DFT results

hexagonal LaCrGe3 (P63/mmc) / LDA / magnetization M 0.24 μB/atom; vs experimental value: saturation moment per atom 0.24 μB (hexagonal, magnetization)
rhombohedral Li3Zr2Ir3B (R3m) / WC (remark: doubtful: it includes the strain energy of another functional's geometry) / enthalpy of formation -0.38 eV/atom
marcasite-type ruthenium diantimonide (Pnnm), biaxial ε∥ = -0.75%, (100) plane / PBE / E(ε) − E(0) 1.557 meV per atom / mean in-plane stress σ∥ (positive = tensile) -1.581 GPa
tetragonal ordered InAs0.5Sb0.5 (P4mm), space group Pmm2 prior to optimization / TPSS (remark: doubtful: it includes the strain energy of another functional's geometry) / relative energy E_rel (reference: P4mm structure) 0.02 meV per atom
tetragonal Ga2AlPAs2 (I-4m2), biaxial ε∥ = -2.4%, (100) plane / PBEsol+D3(BJ) / directionally averaged hole effective mass (harmonic mean) 0.200 mₑ / E(ε) − E(0) 12.82 meV per atom / mean in-plane stress σ∥ (positive = tensile) -4.055 GPa
monoclinic TiSnSi2O8 (C2) / PBE0 (remark: doubtful: the cells may differ in a second way, such as a distortion that only some of them made, so their differences needn't come from the stated change) / calculated E_gap 6.20 eV
tetragonal MnNi3Al2 (P4/mmm) / PBEsol / magnetization M 0.70 μB/atom
tetragonal Na2MnZnSb2 (P-4m2), biaxial ε∥ = +3%, (001) plane / SevenNet-0 (machine-learned potential) / E(ε) − E(0) 4.556 meV per atom / mean in-plane stress σ∥ (positive = tensile) 0.904 GPa
hexagonal Nb3Te4 (P63/m), ε = -3% along [1-100], all other strain components zero / PBE / DOS within ~0.4 eV of EF 0.445 states/eV per atom / E(ε) − E(0) 7.079 meV per atom / uniaxial stress σ (positive in tension) -2.919 GPa
monoclinic ordered Ta0.6Nb0.4C (C2/m) / PET-OMAD-S (machine-learned potential) / softest optical mode frequency at q = 0 (negative if unstable) 88.32 cm⁻¹
TiSnSSe3, sheet, -2% uniaxial strain along a shortest lattice vector / LDA / calculated E_gap 0.00 eV
orthorhombic Pd4HfSi (Pmmn) / WC / DOS within ~0.4 eV of EF 0.443 states/eV per atom